First-principles data

rocksalt CaSe by PBEsol → bulk modulus B 52 GPa [measured: bulk modulus = 51 GPa (equation of state)]
Mg4TeSe3 in Cm by PET-OMAD-S (machine-learned potential) → bulk modulus B 43 GPa
HfVGe₂ in P4/mmm by PBEsol (remark: not the ground state) → bulk modulus B 118 GPa
zincblende BP in F4̄3m, ε_[111] = +1.5%, uniaxial by PBEsol → bulk modulus B 162 GPa [measured: unstrained BP (F-43m): bulk modulus = 169 GPa]
chalcopyrite CuGaS₂ by PBEsol → bulk modulus B 88 GPa [measured: bulk modulus = 96 GPa (chalcopyrite)]
ordered K₀.₅Na₀.₅H in P4/mmm by PBEsol → bulk modulus B 18 GPa
ordered Ga₀.₅Al₀.₅Sb in I4̄2d by PBEsol → bulk modulus B 53 GPa
L12 LaPd₃ by PBEsol → bulk modulus B 131 GPa